DFT results

Task: estimate the DFT (r2SCAN) result for rhodium monoarsenide (space group Pnma, orthorhombic).
Answer: cell volume per atom 15.6 Å3/atom
In the lab, it shows a volume of 15.09 Å³/atom (diffraction).

Q: What does DFT (r2SCAN) give for NbW2C3 (space group P-62m, hexagonal)?
A: The B0 is 357 GPa.

Q: What does DFT (r2SCAN) give for CsRbBa2Zr2Nb2O12 (space group P-4m2)?
A: The theoretical band gap is 2.72 eV.

Task: estimate the DFT (r2SCAN) result for Y2CrO6 (space group C2/c, monoclinic).
Answer: density ρ 4.90 g/cc, energy relative to competing phases -6 meV/atom and atomisation energy per atom 6.20 eV atom⁻¹

Task: estimate the DD-r²SCANH with spin-orbit coupling result for RaZrS3 (space group Pnma, orthorhombic).
Answer: theoretical band gap 1.74 eV

Task: estimate the DFT (r2SCAN) result for the La3Mg3Ni2Zn (11-20) surface (space group P-62m, hexagonal) (NSP calculation).
Answer: surface energy σ 0.91 J/m2

Task: estimate the hybrid DFT (HSE06) result for Hf32O15N32 (space group P1).
Answer: theoretical band gap 1.73 eV

Task: estimate the DFT (r2SCAN) result for GaSiAs (space group Imm2, orthorhombic).
Answer: cell volume per atom 21.9 Å3/atom

Q: What does r²SCAN+rVV10 give for KNa3Pt4As4S8 (space group P1)?
A: The ΔEf is -0.77 eV atom⁻¹.

Q: What does DFT (r2SCAN) give for C15 yttrium dialuminide?
A: The average vacancy-set energy is 1.80 eV.

Q: What does HSE06 with spin-orbit coupling give for sodium bismuth disulfide (space group C2/m, monoclinic)?
A: The HSE06 direct–fundamental gap difference including SOC is 0.00 eV and the spin–orbit lowering of the HSE06 gap Eg is 0.86 eV.

Task: estimate the DFT (PBEsol) result for Ti2Ge3N (space group P6_3/mmc, hexagonal).
Answer: modulus of elasticity in shear 51 GPa and E 132 GPa

Task: estimate the DFT (r2SCAN) result for ordered TiGe0.5Si1.5 (space group Amm2, orthorhombic).
Answer: density ρ 4.77 g/cc, energy relative to competing phases 48 meV/atom, atomisation energy per atom 5.02 eV atom⁻¹ and electronic DOS g(EF) 0.24 per eV per atom

Task: estimate the DFT (r2SCAN) result for Li2MgGa4Te8 (space group P1, triclinic).
Answer: modulus of elasticity in shear 15 GPa and E 39 GPa

Task: estimate the r²SCAN+rVV10 result for the (001) surface of Cs2Th2Se5 (space group Cmc21).
Answer: surface energy σ 0.30 J/m2

Q: What does hybrid DFT (HSE06) give for RbNa2Tl4I7 (space group I4/mmm)?
A: The theoretical band gap is 3.14 eV.

Q: What does r²SCAN+rVV10 give for ZnHfN2 (space group P3m1, trigonal)?
A: The net spin moment is 0.00 μB/atom.

Q: What does hybrid DFT (HSE06) give for CdInAlSnN4 (space group I-4, tetragonal)?
A: The theoretical min. direct gap is 1.52 eV and the theoretical electronic band gap Eg with SOC included is 1.51 eV.

Task: estimate the r²SCAN+rVV10 result for RbAc4Sb3S2 (space group R3m, rhombohedral).
Answer: density ρ 6.44 g/cc, energy relative to competing phases 49 meV/atom and atomisation energy per atom 4.80 eV atom⁻¹

Q: What does DFT (r2SCAN) give for Hf6SnO13 (space group P-1, triclinic)?
A: The density ρ is 9.51 g/cc, the energy relative to competing phases is 53 meV/atom and the atomisation energy per atom is 7.43 eV atom⁻¹.

Task: estimate the DFT (r2SCAN) result for Mg7Ge9O24 (space group P1, triclinic).
Answer: modulus of elasticity in shear 52 GPa and E 133 GPa

Task: estimate the r²SCAN+rVV10 result for RbZr2SeS3 (space group Cmcm, orthorhombic).
Answer: highest magnetic moment on any atom 0.13 μ_B, μ0M 0.03 T, magnitude of the spin polarization at the Fermi level 58 % and energy change from FM to the most stable non-FM ordering 12 meV per magnetic atom

Q: What does hybrid DFT (HSE06) give for ordered In0.5Ga0.5P (space group Pmc2_1, orthorhombic)?
A: The theoretical band gap is 1.81 eV.
When In0.5Ga0.5P (alloy, F-43m) is measured, the band gap is 1.9 eV (298 K, direct, random alloy (disordered Ga/In)).

Task: estimate the hybrid DFT (HSE06) result for BaSrBiInSeS4 (space group Cmc2_1, orthorhombic).
Answer: theoretical band gap 2.36 eV

Q: What does DD-RSH-CAM give for Cs2NaLi4SbTe2 (space group I4/mmm, tetragonal)?
A: The bandgap calculated with the DD-RSH-CAM functional is 2.40 eV.

Task: estimate the DFT (PBEsol) result for GdSiS3 (space group P2_1/c, monoclinic).
Answer: Hubbard-I f-to-conduction-band excitation energy 9.5 eV

Q: What does r²SCAN+rVV10 give for ordered ZnSe0.5S0.5 (space group P-4m2, tetragonal)?
A: The net spin moment is 0.00 μB/atom.

Q: What does DFT (r2SCAN) give for a neutral Si vacancy in Si2AsH4 (space group R-3) (Si-rich)?
A: The E_f is 0.18 eV.

Task: estimate the DFT (r2SCAN) result for the CuMnS2 (100) surface (space group I-42d, tetragonal).
Answer: surface energy σ 0.71 J/m2

Task: estimate the the study of adsorption in HSE06+D4 (starting from r²SCAN's structures) result for the corundum-type gallia (0001) surface.
Answer: H* adsorption energy ΔE_ads (hybrid DFT, HSE06+D4) 0.48 eV

Task: estimate the DFT (r2SCAN) result for the (010) surface of Be2PN3 (space group Cmc21).
Answer: ionization potential 6.44 eV

Q: What does hybrid DFT (HSE06) give for PbMgIn4Al4F30 (space group P-1)?
A: The theoretical band gap is 5.35 eV.